{"compound": "orthorhombic CsBeAsO4", "space_group": "Pna21, no. 33", "method": "r2SCAN", "first moment of the normalized cesium partial phonon density of states [1/cm]": 67, "first moment of the normalized beryllium partial phonon density of states [1/cm]": 628, "first moment of the normalized arsenic partial phonon density of states [1/cm]": 340, "first moment of the normalized oxygen partial phonon density of states [1/cm]": 464}
{"compound": "hexagonal dimolybdenum nitride", "space_group": "P63/mmc, no. 194", "method": "r2SCAN", "first moment of the normalized molybdenum partial phonon density of states [1/cm]": 207, "first moment of the normalized nitrogen partial phonon density of states [1/cm]": 499}
{"compound": "monoclinic Hg2CdS3", "space_group": "Cc, no. 9", "method": "r2SCAN+rVV10", "first moment of the normalized mercury partial phonon density of states [1/cm]": 55, "first moment of the normalized cadmium partial phonon density of states [1/cm]": 98, "first moment of the normalized sulfur partial phonon density of states [1/cm]": 244}
{"compound": "trigonal CaMg2BiAs", "space_group": "P3m1, no. 156", "method": "r2SCAN+rVV10", "first moment of the normalized calcium partial phonon density of states [1/cm]": 150, "first moment of the normalized magnesium partial phonon density of states [1/cm]": 226, "first moment of the normalized bismuth partial phonon density of states [1/cm]": 79, "first moment of the normalized arsenic partial phonon density of states [1/cm]": 135}
{"compound": "chalcopyrite cadmium silicon arsenide", "method": "r2SCAN", "first moment of the normalized cadmium partial phonon density of states [1/cm]": 100, "first moment of the normalized silicon partial phonon density of states [1/cm]": 332, "first moment of the normalized arsenic partial phonon density of states [1/cm]": 175}
{"compound": "orthorhombic Ag2HgSiS4", "space_group": "Pmn21, no. 31", "method": "r2SCAN", "first moment of the normalized silver partial phonon density of states [1/cm]": 68, "first moment of the normalized mercury partial phonon density of states [1/cm]": 52, "first moment of the normalized silicon partial phonon density of states [1/cm]": 377, "first moment of the normalized sulfur partial phonon density of states [1/cm]": 255}
{"compound": "orthorhombic chromium disilicide", "space_group": "Fddd, no. 70", "method": "r2SCAN", "average phonon frequency ⟨ω⟩ [1/cm]": 328, "Debye temperature from the first moment of the phonon density of states [K]": 629, "largest gap in the phonon spectrum [1/cm]": 0, "zero-point energy [meV/atom]": 61.0, "c_v at 298 K [kJ/(kg K)]": 0.559, "observed": "CrSi2 (P6222): Debye temperature 793 K (single crystal, from elastic constants, from the single-crystal elastic constants of Nakamura)"}
{"compound": "monoclinic Mg3BiSb", "space_group": "P21/m, no. 11", "method": "r2SCAN+rVV10", "first moment of the normalized magnesium partial phonon density of states [1/cm]": 202, "first moment of the normalized bismuth partial phonon density of states [1/cm]": 68, "first moment of the normalized antimony partial phonon density of states [1/cm]": 100}
{"compound": "Ni2PdO4", "space_group": "Cmmm", "method": "r2SCAN+U", "first moment of the normalized nickel partial phonon density of states [1/cm]": 212, "first moment of the normalized palladium partial phonon density of states [1/cm]": 285, "first moment of the normalized oxygen partial phonon density of states [1/cm]": 460}
{"compound": "BaSeF", "space_group": "C2/m", "method": "r2SCAN+rVV10", "first moment of the normalized barium partial phonon density of states [1/cm]": 99, "first moment of the normalized selenium partial phonon density of states [1/cm]": 125, "first moment of the normalized fluorine partial phonon density of states [1/cm]": 220}
{"compound": "orthorhombic Sr2ZnP2", "space_group": "Cmc21, no. 36", "method": "r2SCAN+rVV10", "first moment of the normalized strontium partial phonon density of states [1/cm]": 122, "first moment of the normalized zinc partial phonon density of states [1/cm]": 125, "first moment of the normalized phosphorus partial phonon density of states [1/cm]": 233}
{"compound": "KPb2(CO3)2F", "space_group": "P63/mmc", "method": "r2SCAN+rVV10", "first moment of the normalized potassium partial phonon density of states [1/cm]": 153, "first moment of the normalized lead partial phonon density of states [1/cm]": 73, "first moment of the normalized carbon partial phonon density of states [1/cm]": 989, "first moment of the normalized oxygen partial phonon density of states [1/cm]": 472, "first moment of the normalized fluorine partial phonon density of states [1/cm]": 192}
{"compound": "orthorhombic zinc orthoarsenite", "space_group": "Pbam, no. 55", "method": "r2SCAN", "first moment of the normalized zinc partial phonon density of states [1/cm]": 185, "first moment of the normalized arsenic partial phonon density of states [1/cm]": 241, "first moment of the normalized oxygen partial phonon density of states [1/cm]": 443}
{"compound": "apatite-type strontium chlorophosphate", "method": "r2SCAN", "first moment of the normalized strontium partial phonon density of states [1/cm]": 135, "first moment of the normalized phosphorus partial phonon density of states [1/cm]": 641, "first moment of the normalized oxygen partial phonon density of states [1/cm]": 481, "first moment of the normalized chlorine partial phonon density of states [1/cm]": 166}
{"compound": "monoclinic Mg2NiTa2O8", "space_group": "C2/c, no. 15", "method": "r2SCAN+U", "first moment of the normalized magnesium partial phonon density of states [1/cm]": 338, "first moment of the normalized nickel partial phonon density of states [1/cm]": 210, "first moment of the normalized tantalum partial phonon density of states [1/cm]": 182, "first moment of the normalized oxygen partial phonon density of states [1/cm]": 470}
{"compound": "monoclinic WO(P2O7)", "space_group": "C2/m, no. 12", "method": "r2SCAN+rVV10", "first moment of the normalized tungsten partial phonon density of states [1/cm]": 201, "first moment of the normalized phosphorus partial phonon density of states [1/cm]": 644, "first moment of the normalized oxygen partial phonon density of states [1/cm]": 526}
{"compound": "monoclinic LaV3O9", "space_group": "P21/m, no. 11", "method": "r2SCAN", "first moment of the normalized lanthanum partial phonon density of states [1/cm]": 113, "first moment of the normalized vanadium partial phonon density of states [1/cm]": 393, "first moment of the normalized oxygen partial phonon density of states [1/cm]": 436}
{"compound": "cubic Ca3Al2Si3O12", "space_group": "Ia-3d, no. 230", "method": "r2SCAN", "first moment of the normalized calcium partial phonon density of states [1/cm]": 254, "first moment of the normalized aluminum partial phonon density of states [1/cm]": 401, "first moment of the normalized silicon partial phonon density of states [1/cm]": 584, "first moment of the normalized oxygen partial phonon density of states [1/cm]": 518}
{"compound": "tau-boride Ta2Ni21B6", "method": "r2SCAN", "first moment of the normalized tantalum partial phonon density of states [1/cm]": 120, "first moment of the normalized nickel partial phonon density of states [1/cm]": 220, "first moment of the normalized boron partial phonon density of states [1/cm]": 508}
{"compound": "monoclinic ZnSiP", "space_group": "C2/m, no. 12", "method": "r2SCAN", "first moment of the normalized zinc partial phonon density of states [1/cm]": 142, "first moment of the normalized silicon partial phonon density of states [1/cm]": 322, "first moment of the normalized phosphorus partial phonon density of states [1/cm]": 300}
{"compound": "Sr3Mn2FeO9", "space_group": "P-3m1", "method": "r2SCAN+U", "average phonon frequency ⟨ω⟩ [1/cm]": 310, "Debye temperature from the first moment of the phonon density of states [K]": 595, "largest gap in the phonon spectrum [1/cm]": 38, "zero-point energy [meV/atom]": 57.6, "c_v at 298 K [kJ/(kg K)]": 0.532}
{"compound": "zircon-type thulium phosphate", "method": "r2SCAN", "first moment of the normalized thulium partial phonon density of states [1/cm]": 147, "first moment of the normalized phosphorus partial phonon density of states [1/cm]": 657, "first moment of the normalized oxygen partial phonon density of states [1/cm]": 525}
{"compound": "tetragonal AgIn3P2Te2", "space_group": "P-4m2, no. 115", "method": "r2SCAN+rVV10", "first moment of the normalized silver partial phonon density of states [1/cm]": 83, "first moment of the normalized indium partial phonon density of states [1/cm]": 118, "first moment of the normalized phosphorus partial phonon density of states [1/cm]": 280, "first moment of the normalized tellurium partial phonon density of states [1/cm]": 113}
{"compound": "Ba4Sb2O", "space_group": "I4mm", "method": "r2SCAN+rVV10", "first moment of the normalized barium partial phonon density of states [1/cm]": 79, "first moment of the normalized antimony partial phonon density of states [1/cm]": 85, "first moment of the normalized oxygen partial phonon density of states [1/cm]": 254}